Simulation summary

At the DFT (PBEsol) level, IrSn4 (No. 68) (-3.6% biaxial strain parallel to (010)) shows a volume of 22 Å³/atom. Experimentally, unstrained IrSn4 (I41/acd) has a volume of 22.66 Å³/atom (diffraction).
At the DFT (r2SCAN) level, YInI (No. 164) shows a density of states within about 0.2 eV of the Fermi level of 0.109 states/eV per atom.
According to hybrid DFT (HSE06), CsSrBi (No. 129) (under 1 GPa pressure) has a change in volume of -5.915 %.
At the PBEsol+SOC level, Mn2PbAl (No. 123) (at the lattice parameters of Mn2GaAl) shows a density of states within about 0.2 eV of the Fermi level of 0.921 states/eV per atom, a largest spin moment on one atom of 1.263 μB and a largest orbital moment on one atom, in size of 0.023 μB.
At the DFT (r2SCAN) level, SrCa2N2 (P-3m1) shows a bulk modulus of 70 GPa.
According to SevenNet-l3i5 (machine-learned potential), Sc4AsSe3 (No. 65) (uniaxial strain ∥ [010]: -1.5%) has an energy relative to the unstrained cell of 2.016 meV/atom and a uniaxial stress, positive in tension of -2.133 GPa.
According to PET-OMat-S (machine-learned potential), AuSn2Sb3 (No. 8) (Cm atomic arrangement) has a bulk modulus of 40 GPa.
According to DFT (r2SCAN), LaNiAl (No. 189) has a density of 6.207 g/cm³, a mean distance to the nearest neighbour of 2.771 Å, a lattice constant a of 7.117 Å, a lattice constant c of 4.109 Å and a mean distance from the Al site to its 12 nearest neighbours of 3.012 Å.
At the DFT (r2SCAN) level, Sr4Au2O (P21/m) (on the lattice of Ba4Au2O) shows a mean distance to the nearest neighbour of 2.655 Å and a mean distance from the Sr site to its first shell of neighbours of 2.402 Å.
According to DFT (LDA), ZrPtS4 (No. 12) (remark: doubtful: it includes the strain energy of another functional's geometry) has an energy relative to the P2/m order of -21.37 meV/atom.
According to CHGNet 0.3.0 (machine-learned potential), ZnMn2CrO6 (No. 146) (+1.5% biaxial strain parallel to (0001)) has a volume of 11 Å³/atom.
According to MACE-MPA-0 (machine-learned potential), K2BaIrO5 (No. 71) has an energy of formation of -1.6 eV/atom.
According to DFT (r2SCAN), LaPdP (P63/mmc) has a volume of 21 Å³/atom.
At the DFT (LDA) level, SiTe2 (I4/mcm) (at 4.5 GPa) shows a volume of 23 Å³/atom.
At the hybrid DFT (HSE06) level, Co4Pt3Mn2 (No. 12) shows a density of states within about 0.2 eV of the Fermi level of 0.305 states/eV per atom, a spin polarisation near the Fermi level of -30.97 % and a largest spin moment on one atom of 3.965 μB.
According to mBJ, SrNb2O6 (No. 162) (-1.6% biaxial strain parallel to (0001)) (remark: doubtful) has a hole mass (harmonic mean over directions) of 4.913 m_e.